Computed values

| Crystal | Space group | Case | Theory | Remark | Result | experimental value |
|---|---|---|---|---|---|---|
| Hf3Al2B4 | R32 | +1.6% uniaxial strain along [1-100], other dimensions held | HSE | - | average DOS within approximately ±0.2 eV of the Fermi level 0.113 states/eV per atom; energy relative to the unstrained structure 3.556 meV per atom; σ (uniaxial, tension positive) 5.686 GPa | - |
| AuSnY | No. 186 | - | SCAN+rVV10 | - | V/N 22.8 Å³/atom | volume = 22.87 Å³/atom (diffraction) |
| Ta3VW4 | No. 65 | - | HSE | - | average DOS within approximately ±0.2 eV of the Fermi level 0.643 states/eV per atom | - |
| alpha-PbO2-type germanium dioxide | - | applied [010]–[100] shear of +1.5% | r²SCAN | without LO-TO splitting | ω_max(Γ) 822 1/cm | unstrained GeO2 (rutile, P42/mnm): highest zone-centre phonon = 870 cm⁻¹ (single crystal, nonpolarized backscattering Raman) |
| ordered Sc0.5Al0.5YN2 | No. 166 | - | OFR2 | - | V/N 12.1 Å³/atom | - |
| Ca2IrSi | No. 38 | - | GGA-PBEsol | - | electron-phonon resistivity at 300 K 33.7 uOhm cm | - |
| CuInMgS3 | No. 8 | - | HISS | - | theoretical band gap 2.30 eV | - |
| Cu2LaSc | No. 123 | - | GGA-PBEsol | - | V/N 19.4 Å³/atom | - |
| CdI2-type nickel dioxide | - | - | HSE06+D3 | - | theoretical band gap 2.66 eV | - |
| As6In7P | No. 160 | - | HISS | - | theoretical band gap 0.79 eV | - |
| GeSi2 | No. 141 | at 1 gigapascals | r²SCAN | - | V/N 20.7 Å³/atom | - |
| CrB-type YSi | Cmcm | -4.5% uniaxial strain along [010], other dimensions held | r²SCAN | - | lowest zone-center optical phonon frequency (negative if imaginary) 159.5 1/cm | - |
| ordered Na0.5Li0.5Cl0.5I0.5 | No. 9 | - | WC | doubtful: it includes the strain energy of another functional's geometry | energy relative to the composition-weighted average of Li2ClI and Na2ClI in their I-42d forms -4.140 meV per atom | - |
| ordered Hf0.5Ti1.5N | No. 74 | - | HSE12+SOC | - | theoretical band gap 0.00 eV | - |
| CdZn3SeS3 | Amm2 | - | HSE | - | theoretical band gap 2.14 eV | - |
| BaGeZn | No. 194 | - | r²SCAN | - | ΔE_f -0.59 eV/atom | - |
| chalcopyrite copper indium sulfide | No. 122 | biaxially strained by +3% in the (001) plane | HSE | - | V/N 22.0 Å³/atom | unstrained CuInS2 (I-42d): volume = 21.22 Å³/atom (diffraction) |
| MgPt2Ti2 | No. 71 | - | GGA-PBEsol | - | total magnetic moment per atom 0.16 μ_B/atom | - |
| Cd2MgTe6Zn3 | No. 1 | - | PBEsol+D3 | - | ΔE_f -0.32 eV/atom | - |
| Be2Cl5Cs | No. 5 | - | r²SCAN | - | conduction-band effective mass 0.49 m_e | - |
| CsScTe2 | No. 160 | - | LDA | - | theoretical band gap 0.82 eV | - |
| HfNbPdTi | No. 99 | - | r²SCAN | - | ΔE_f -0.34 eV/atom | - |
| ordered Zn0.5Hg0.5Se0.5Te0.5 | No. 156 | biaxially strained by +1.5% in the (001) plane | r²SCAN | without LO-TO splitting | ω_max(Γ) 212 1/cm | - |
| Hf2Se8SnV | No. 156 | - | LDA | - | total magnetic moment per atom 0.09 μ_B/atom | - |
| In2SeY2 | No. 166 | - | r²SCAN | - | average DOS within approximately ±0.2 eV of the Fermi level 0.223 states/eV per atom; orientationally averaged unscreened plasma frequency 2.899 eV; free-carrier plasma energy in the ab plane 2.570 eV; Drude plasma frequency for light polarized along c 3.466 eV; ρ_0λ averaged over transport directions 37.44 10⁻¹⁶ Ω m²; in-plane ρ_0 × λ (⊥ c) 48.46 10⁻¹⁶ Ω m² | - |
| Pd8Te | I4/mmm | +1% uniaxial strain along [001] | PET-OMat-S (machine-learned potential) | - | V/N 16.0 Å³/atom | - |
| AlCr | No. 63 | - | GGA-PBEsol | without LO-TO splitting | ω_max(Γ) 448 1/cm | - |
| CHf4N3 | No. 65 | - | vdW-DF3-opt2 | - | average DOS within approximately ±0.2 eV of the Fermi level 0.271 states/eV per atom | - |
| O8Ta2W | No. 8 | biaxially strained by +0.75% in the (001) plane | SevenNet-0 (machine-learned potential) | - | V/N 14.4 Å³/atom | - |
| HfOSn | No. 156 | - | LDA | - | V/N 19.6 Å³/atom | - |
| AgSSeY | No. 35 | [010] axis strained uniaxially by +0.75% | r²SCAN | - | lowest zone-center optical phonon frequency (negative if imaginary) 33.65 1/cm; average electronic part of the relative permittivity 7.458; orientationally averaged refractive index in the long-wavelength limit 2.731 | - |
| Ga2SiZr | No. 123 | - | PET-MAD-S 1.6 (machine-learned potential) | without LO-TO splitting | ω_max(Γ) 303 1/cm | - |